Simulation summary

Ba2KSbO [P4/mmm] / GGA-PBEsol / bulk modulus B_0: 40 GPa
MgIn2Te4 (magnesium indium telluride) [I4/m] / GGA-PBEsol / bulk modulus B_0: 18 GPa
EuLaBa10 [I4/mmm] / MACE-MPA-0 (machine-learned potential) / bulk modulus B_0: 13 GPa
SnAg2CuSe4 [I-4] / PET-OMat-S (machine-learned potential) / bulk modulus B_0: 51 GPa
TaB2 (tantalum diboride) [Pmmn] / GGA-PBEsol / bulk modulus B_0: 260 GPa; vs observed: TaB2 (AlB2-type hexagonal, P6/mmm): bulk modulus = 336.3 GPa (powder, equation of state from high-pressure X-ray diffraction)
Ca3BPO3 [P63/mmc] / MACE-MPA-0+D3(BJ) (machine-learned potential) / bulk modulus B_0: 64 GPa
BeLiAs [P63mc] / PET-MAD-S 1.6 (machine-learned potential) / bulk modulus B_0: 68 GPa
Ca3SnSe4 [Pm-3m] / BEEF-vdW / bulk modulus B_0: 44 GPa